DFT results

We ran PBEsol on WGeSi in I4mm and found that its B0 is 212 GPa.

When Hf2PtNiSn2 in R3m is calculated with PBEsol, the B0 is 147 GPa.

When InAlAsSb in Pm is calculated with PBE, the B0 is 48 GPa.

When rock-salt magnesium selenide is calculated with r2SCAN, the B0 is 67 GPa. Measurements on it find a bulk modulus of 62.8 GPa (powder, energy-dispersive X-ray diffraction under pressure).

We ran PBEsol on Ge3C in P-4m2 and found that its B0 is 101 GPa.

We ran PET-OMat-S (machine-learned potential) on MoWP2O10 in P4mm and found that its B0 is 124 GPa.

When Li3Sc in Pm-3m is calculated with PBE, the B0 is 22 GPa.

We ran EAM (force field) on FeCo2Ni4 intermetallic in R-3m and found that its B0 is 167 GPa.

When Sr3Zn6Sb5As in P31m is calculated with PET-OMAD-S (machine-learned potential), the B0 is 48 GPa.

We ran PBEsol on YNbN2S in P-6m2 and found that its B0 is 159 GPa.

We ran PET-OMat-S (machine-learned potential) on CeLaH4 (cerium lanthanum hydride) in R-3m and found that its B0 is 57 GPa.

When Ti2PtNiSi4 in Pm is calculated with SevenNet-0 (machine-learned potential), the B0 is 150 GPa.